Calculated properties

ScZr2O5Br [Pmmn] by r²SCAN+D4 → density 5.07 g/cm³, E_compound − E_competing phases 35 meV/atom
MgHfBi [I4/mmm] by r2SCAN meta-GGA → V/N 24 Å³/atom
γ-LiFeO2 [I41/amd] by a learned potential, quasi-harmonic to first order, on a structure that the potential relaxed and DFT didn't → direction-averaged linear CTE at 300 K (MLIP) 14.7 10⁻⁶/K, MLIP-predicted mode-averaged Gruneisen parameter at T = 300 K 1.58, αV KT (300 K, ML potential) 5.66 MPa/K, a-axis CTE at 300 K (MLIP) 6.5 10⁻⁶/K, coefficient of thermal expansion in the b direction at 300 K calculated with a machine learning interatomic potential 6.5 10⁻⁶/K, thermal expansion coefficient along the c axis at 300 K from a machine-learned potential 31.1 10⁻⁶/K
KSnSb [P63mc] by HSE06 hybrid DFT → theoretical bandgap energy 0.7 eV [measured: band gap 0.54 eV (powder, diffuse reflectance)]